{"compound": "In3Ga2Al3As8", "space_group": "Cm", "system": "Se incorporated on the As sublattice (site 4 of 8), substituted fraction x = 1/24", "method": "r2SCAN", "a-axis length [Å]": 7.180, "lattice constant b [Å]": 4.142, "lattice constant c [Å]": 27.09, "mean dopant-site bond length (CN = 4) [Å]": 2.605, "volume change per atom [%]": 0.844}
{"compound": "anti-K2NiF4-type Ca4Bi2O", "method": "r2SCAN", "a-axis length [Å]": 4.743, "lattice constant c [Å]": 16.52, "crystal density [g/cm^3]": 5.309, "average nearest-neighbour interatomic distance [Å]": 2.714, "mean separation ⟨d⟩ between bismuth and its 9 closest neighbors [Å]": 3.335, "experiment": "a = 4.719 Å"}
{"compound": "Sb6S2Se2Te5", "space_group": "C2/m", "method": "r2SCAN+D3(BJ)", "a-axis length [Å]": 21.42, "lattice constant b [Å]": 4.140, "lattice constant c [Å]": 10.49, "crystal density [g/cm^3]": 5.858, "average nearest-neighbour interatomic distance [Å]": 2.849, "conventional-cell β [deg]": 104.2}
{"compound": "TiTa6Nb2", "space_group": "P-3m1", "method": "r2SCAN", "a-axis length [Å]": 4.647, "lattice constant c [Å]": 8.621}
{"compound": "Ti2TaNbC3", "space_group": "R3m", "method": "r2SCAN", "a-axis length [Å]": 3.119, "lattice constant c [Å]": 29.74}
{"compound": "ordered Hf0.25Zr0.75O2", "space_group": "C222", "system": "Sc incorporated on the Zr sublattice (site 1 of 2), substituted fraction x = 1/12", "method": "r2SCAN", "a-axis length [Å]": 5.676, "lattice constant b [Å]": 10.62, "lattice constant c [Å]": 5.676, "mean dopant-site bond length (CN = 6) [Å]": 2.110, "volume change per atom [%]": -0.133}
{"compound": "ordered Cd0.5Hg0.5Te", "space_group": "P3m1", "system": "S incorporated on the Te sublattice (site 4 of 6), substituted fraction x = 1/24", "method": "r2SCAN", "a-axis length [Å]": 4.619, "lattice constant c [Å]": 22.73, "mean dopant-site bond length (CN = 4) [Å]": 2.640, "volume change per atom [%]": -1.214}
{"compound": "WMo9Ge4Si2", "space_group": "P1", "system": "Al incorporated on the Si sublattice (next to 10 Mo), substituted fraction x = 1/4", "method": "r2SCAN", "a-axis length [Å]": 4.947, "lattice constant b [Å]": 7.349, "lattice constant c [Å]": 7.372, "mean dopant-site bond length (CN = 10) [Å]": 2.719, "volume change per atom [%]": 0.528}
{"compound": "InGa3PSb3", "space_group": "P1", "system": "As incorporated on the Sb sublattice (next to 3 Ga and 1 In), substituted fraction x = 1/12", "method": "r2SCAN", "a-axis length [Å]": 4.261, "lattice constant b [Å]": 7.397, "lattice constant c [Å]": 7.432, "mean dopant-site bond length (CN = 4) [Å]": 2.513, "volume change per atom [%]": -1.534}
{"compound": "Au6CuAl2", "space_group": "Fmmm", "method": "r2SCAN", "a-axis length [Å]": 4.170, "lattice constant b [Å]": 11.17, "lattice constant c [Å]": 12.49}
{"compound": "MgCoCuO4", "space_group": "Imma", "method": "r2SCAN", "a-axis length [Å]": 5.751, "lattice constant b [Å]": 5.796, "lattice constant c [Å]": 8.234}
{"compound": "Sc3Ir6AlGa20", "space_group": "C2", "method": "r2SCAN", "a-axis length [Å]": 5.864, "lattice constant b [Å]": 19.77, "lattice constant c [Å]": 9.285}
{"compound": "Zr2Ti2GeSi", "space_group": "P4mm", "system": "Ga incorporated on the Si sublattice, substituted fraction x = 1/4", "method": "r2SCAN", "a-axis length [Å]": 3.822, "lattice constant c [Å]": 7.386, "mean dopant-site bond length (CN = 9) [Å]": 2.773, "volume change per atom [%]": 0.611}
{"compound": "Ag4Cu", "space_group": "C2/m", "method": "r2SCAN", "a-axis length [Å]": 9.085, "lattice constant b [Å]": 3.923, "lattice constant c [Å]": 6.424}
{"compound": "Ba3Au2Zn2P4", "space_group": "P-3m1", "system": "Ga incorporated on the Zn sublattice, substituted fraction x = 1/8", "method": "r2SCAN", "a-axis length [Å]": 4.331, "lattice constant c [Å]": 16.51, "mean dopant-site bond length (CN = 4) [Å]": 2.545, "volume change per atom [%]": 0.177}
{"compound": "RhPt3Cu12", "space_group": "P4/mmm", "method": "r2SCAN", "a-axis length [Å]": 3.676, "lattice constant c [Å]": 14.68}
{"compound": "Sc2SiSe", "space_group": "R-3m", "method": "r2SCAN", "a-axis length [Å]": 3.846, "lattice constant c [Å]": 19.34, "crystal density [g/cm^3]": 3.961, "average nearest-neighbour interatomic distance [Å]": 2.718, "minimum distance between any two atoms [Å]": 2.692}
{"compound": "Ag12In6Sn", "space_group": "R-3", "method": "r2SCAN", "a-axis length [Å]": 12.29, "lattice constant c [Å]": 8.937}
{"compound": "titanium trialuminide (TiAl3)", "space_group": "I4/mmm", "system": "Zn incorporated on the Ti sublattice (site 2 of 2), x_Zn = 25%", "method": "r2SCAN", "a-axis length [Å]": 3.908, "lattice constant c [Å]": 32.62, "mean dopant-site bond length (CN = 12) [Å]": 2.804, "volume change per atom [%]": -0.004}
{"compound": "Cd5HgSSe5", "space_group": "R3", "system": "Mg incorporated on the Cd sublattice (site 2 of 3), substituted fraction x = 1/10", "method": "r2SCAN", "a-axis length [Å]": 7.451, "lattice constant c [Å]": 21.06, "mean dopant-site bond length (CN = 4) [Å]": 2.561, "volume change per atom [%]": -0.795}
{"compound": "Sn2Ge2S3Se5", "system": "Al incorporated on the Ge sublattice (next to 2 S and 4 Se) in a sheet, substituted fraction x = 1/4", "method": "r2SCAN", "a-axis length [Å]": 6.368, "lattice constant b [Å]": 7.220, "thickness d from the bottommost to the topmost atom [Å]": 3.139, "mean dopant-site bond length (CN = 6) [Å]": 2.546, "per-atom area change ΔA/A_0 [%]": -1.010}
{"compound": "In4Ga2P3As3", "space_group": "Pm", "method": "r2SCAN", "a-axis length [Å]": 7.184, "lattice constant b [Å]": 4.139, "lattice constant c [Å]": 10.16}
{"compound": "Ta2AuAl", "space_group": "P4mm", "method": "r2SCAN", "a-axis length [Å]": 2.857, "lattice constant c [Å]": 8.340, "crystal density [g/cm^3]": 14.29, "average nearest-neighbour interatomic distance [Å]": 2.812, "minimum distance between any two atoms [Å]": 2.768}
{"compound": "pyroxene-type BiGaO3", "method": "r2SCAN", "a-axis length [Å]": 5.444, "lattice constant b [Å]": 5.155, "lattice constant c [Å]": 9.966, "experiment": "a = 5.416, b = 5.133, c = 9.937 Å (time-of-flight neutron powder diffraction, on the paper's own axes)"}
{"compound": "BaSr2Mg", "space_group": "C2/m", "system": "Ag incorporated on the Mg sublattice, substituted fraction x = 1/8", "method": "PBEsol", "a-axis length [Å]": 8.340, "lattice constant b [Å]": 8.347, "lattice constant c [Å]": 11.17, "mean dopant-site bond length (CN = 8) [Å]": 3.487, "volume change per atom [%]": -1.308}
{"compound": "LaYPd6", "space_group": "P4/mmm", "system": "Zr incorporated on the Y sublattice, substituted fraction x = 1/4", "method": "r2SCAN", "a-axis length [Å]": 4.143, "lattice constant c [Å]": 8.257, "mean dopant-site bond length (CN = 12) [Å]": 2.848, "volume change per atom [%]": -0.932}
{"compound": "MgCdTe2", "space_group": "Pmc21", "system": "Se substituting for Te (site 1 of 2), 6.25% Se", "method": "HSE06", "a-axis length [Å]": 4.590, "lattice constant b [Å]": 7.927, "lattice constant c [Å]": 7.492, "mean dopant-site bond length (CN = 4) [Å]": 2.656, "volume change per atom [%]": -1.407}
{"compound": "Nb5Se4", "space_group": "I4/m", "system": "Pt substituting for Nb (7-fold site), 1 in 15", "method": "r2SCAN", "a-axis length [Å]": 9.896, "lattice constant c [Å]": 3.505, "mean dopant-site bond length (CN = 7) [Å]": 2.795, "volume change per atom [%]": 0.622}
{"compound": "A15 Mo3Ge", "space_group": "Pm-3n", "system": "W substituting for Mo, 4.17% W", "method": "r2SCAN", "a-axis length [Å]": 4.936, "mean dopant-site bond length (CN = 14) [Å]": 2.867, "volume change per atom [%]": 0.055}
{"compound": "Ba3Cu2Fe2O5Se2", "space_group": "Fmmm", "system": "Zn incorporated on the Cu sublattice, substituted fraction x = 1/4", "method": "r2SCAN", "remark": "not the ground state", "a-axis length [Å]": 5.748, "lattice constant b [Å]": 5.720, "lattice constant c [Å]": 29.03, "mean dopant-site bond length (CN = 4) [Å]": 2.497, "volume change per atom [%]": 2.255}
{"compound": "orthorhombic zinc germanium dinitride", "space_group": "Pna2_1", "system": "Be incorporated on the Ge sublattice, substituted fraction x = 1/8", "method": "r2SCAN", "a-axis length [Å]": 5.410, "lattice constant b [Å]": 6.366, "lattice constant c [Å]": 5.168, "mean dopant-site bond length (CN = 4) [Å]": 1.782, "volume change per atom [%]": -1.957}
{"compound": "Co2AgS4", "space_group": "I4_1/amd", "system": "Bi incorporated on the Ag sublattice, substituted fraction x = 1/4", "method": "PBEsol", "a-axis length [Å]": 6.860, "lattice constant c [Å]": 9.740, "mean dopant-site bond length (CN = 4) [Å]": 2.575, "volume change per atom [%]": 3.830}